{"formula": "Mn(O₂)F₄", "sg": "P-1", "xc": "r2SCAN+rVV10", "elastic constant (C45) [GPa]": 1.0, "elastic constant (C46) [GPa]": -1.6, "elastic constant (C56) [GPa]": 4.2}
{"formula": "InGeF₅", "sg": "C2/m", "xc": "r2SCAN+rVV10", "elastic constant (C44) [GPa]": 9.7, "elastic constant (C55) [GPa]": 50.8, "elastic constant (C66) [GPa]": 10.7, "elastic constant (C15) [GPa]": 3.6, "elastic constant (C25) [GPa]": -15.4, "elastic constant (C35) [GPa]": -1.6}
{"formula": "La₄Ga₃Al", "sg": "Pmm2", "xc": "r2SCAN", "elastic constant (C11) [GPa]": 92.6, "elastic constant (C12) [GPa]": 25.0, "elastic constant (C13) [GPa]": 27.1, "elastic constant (C22) [GPa]": 80.7, "elastic constant (C23) [GPa]": 32.3, "elastic constant (C33) [GPa]": 80.2}
{"formula": "L12 FePd₃", "expt.": "C11 = 206 GPa (L12 ordered (Cu3Au type), 80 K), C44 = 90 GPa (L12 ordered (Cu3Au type), 80 K)", "xc": "r2SCAN", "elastic constant (C11) [GPa]": 249, "elastic constant (C12) [GPa]": 157, "elastic constant (C44) [GPa]": 100}
{"formula": "SnGeTe₂", "sg": "Pm", "xc": "r2SCAN+rVV10", "elastic constant (C11) [GPa]": 56.4, "elastic constant (C12) [GPa]": 40.0, "elastic constant (C13) [GPa]": 3.4, "elastic constant (C22) [GPa]": 84.9, "elastic constant (C23) [GPa]": 1.1, "elastic constant (C33) [GPa]": 102}
{"formula": "SbF₃", "sg": "P4/nmm", "xc": "r2SCAN+rVV10", "remark": "elastically unstable", "elastic constant (C11) [GPa]": 71.4, "elastic constant (C12) [GPa]": 55.6, "elastic constant (C13) [GPa]": 4.0, "elastic constant (C33) [GPa]": 22.8, "elastic constant (C44) [GPa]": -1.2, "elastic constant (C66) [GPa]": 77.1}
{"formula": "C13H20Br2O5", "sg": "P1", "xc": "r2SCAN+rVV10", "elastic constant (C11) [GPa]": 19.0, "elastic constant (C12) [GPa]": 9.3, "elastic constant (C13) [GPa]": 6.6, "elastic constant (C22) [GPa]": 18.7, "elastic constant (C23) [GPa]": 9.3, "elastic constant (C33) [GPa]": 18.0}
{"formula": "PdCuZn4", "sg": "C2/m", "xc": "r2SCAN", "elastic constant (C44) [GPa]": 83.9, "elastic constant (C55) [GPa]": 45.1, "elastic constant (C66) [GPa]": 81.8, "elastic constant (C15) [GPa]": -9.9, "elastic constant (C25) [GPa]": 0.3, "elastic constant (C35) [GPa]": 8.8}
{"formula": "BaCaMgAs₂", "sg": "Cmc2₁", "xc": "r2SCAN+rVV10", "elastic constant (C11) [GPa]": 99.9, "elastic constant (C12) [GPa]": 37.6, "elastic constant (C13) [GPa]": 23.2, "elastic constant (C22) [GPa]": 86.9, "elastic constant (C23) [GPa]": 25.0, "elastic constant (C33) [GPa]": 62.5}
{"formula": "LaAg₃S₃", "sg": "R-3", "xc": "r2SCAN", "elastic constant (C15) [GPa]": -4.1}
{"formula": "weberite-type Ba₂U₂O₇", "xc": "r2SCAN+U", "elastic constant (C11) [GPa]": 208, "elastic constant (C12) [GPa]": 94.5, "elastic constant (C13) [GPa]": 64.0, "elastic constant (C22) [GPa]": 164, "elastic constant (C23) [GPa]": 75.9, "elastic constant (C33) [GPa]": 173}
{"formula": "La₄Rh", "sg": "I4₁/amd", "xc": "r2SCAN", "elastic constant (C11) [GPa]": 59.8, "elastic constant (C12) [GPa]": 24.6, "elastic constant (C13) [GPa]": 21.3, "elastic constant (C33) [GPa]": 52.2, "elastic constant (C44) [GPa]": 15.4, "elastic constant (C66) [GPa]": 14.6}
{"formula": "MnFePt₂", "sg": "P4/mmm", "xc": "r2SCAN", "elastic constant (C11) [GPa]": 340, "elastic constant (C12) [GPa]": 81.4, "elastic constant (C13) [GPa]": 158, "elastic constant (C33) [GPa]": 293, "elastic constant (C44) [GPa]": 118, "elastic constant (C66) [GPa]": 67.7}
{"formula": "CaZn₆Si₂", "sg": "P4/mmm", "xc": "r2SCAN", "elastic constant (C11) [GPa]": 161, "elastic constant (C12) [GPa]": 26.8, "elastic constant (C13) [GPa]": 51.4, "elastic constant (C33) [GPa]": 148, "elastic constant (C44) [GPa]": 14.9, "elastic constant (C66) [GPa]": 19.6}
{"formula": "MgNi₂Ir", "sg": "Cmmm", "xc": "r2SCAN", "elastic constant (C44) [GPa]": 150, "elastic constant (C55) [GPa]": 64.9, "elastic constant (C66) [GPa]": 149}
{"formula": "Rh₂PdB₂", "sg": "Cc", "xc": "r2SCAN", "elastic constant (C46) [GPa]": -9.4}